Calculated properties

compound & symmetry & system & method & remark & result & measured \\
\hline
Au2BiCuO4 & #1 & - & PBE0 & - & calculated smallest direct gap 1.848 eV & - \\
C8H8Br4 & #14 & at 0.5 GPa & DFT (LDA) & - & calculated smallest direct gap 3.209 eV & - \\
C40H24S2 & #2 & at 2 GPa & DFT (LDA) & - & calculated smallest direct gap 0.597 eV & C40H24S2 (P-1): optical gap 1.81 eV (film, UV-vis absorption onset) \\
O6Pb2ScTa & #25 & - & SCAN+rVV10 & - & calculated smallest direct gap 3.082 eV & - \\
Br3CsPb & #63 & - & revPBE0 & - & calculated smallest direct gap 4.516 eV & - \\
NaAlSiSe4 & I-4 & - & DSH & - & calculated smallest direct gap 4.740 eV & - \\
AgCaFTe & #129 & - & DD-r²SCANH & - & calculated smallest direct gap 2.558 eV & - \\
F6HgPb & #148 & on the lattice of HgCrF6 & DFT-HSE06 & - & calculated smallest direct gap 3.167 eV & - \\
Ge2O7Sc2 & #12 & at 9 GPa & vdW-DF3-opt2 & - & calculated smallest direct gap 4.626 eV & - \\
ZnCd4S4Se & P1 & -1% uniaxial strain along [010] & DFT-HSE06 & - & calculated smallest direct gap 2.109 eV; strain energy 0.539 meV/atom; uniaxial tensile stress (negative in compression) -0.569 GPa & - \\
Zn2Si2As3P & C2 & - & GW (G0W0@HSE06) & - & calculated smallest direct gap 1.913 eV & - \\
KSnAs & P63mc & +1% biaxial strain in the (10-10) plane & DFT-PBEsol & - & calculated smallest direct gap 0.454 eV & - \\
Br6Li2Pd & #148 & - & HSE06+D3(BJ) & - & calculated smallest direct gap 2.268 eV & - \\
KAuS2 & Cmcm & - & PBE0 & - & calculated smallest direct gap 3.059 eV & - \\
AgLuS2 & #109 & at 3 GPa & BLYP+D3 & doubtful & calculated smallest direct gap 2.584 eV & - \\
AlO4Ta & #63 & - & DD-RSH-CAM & - & calculated smallest direct gap 7.332 eV & - \\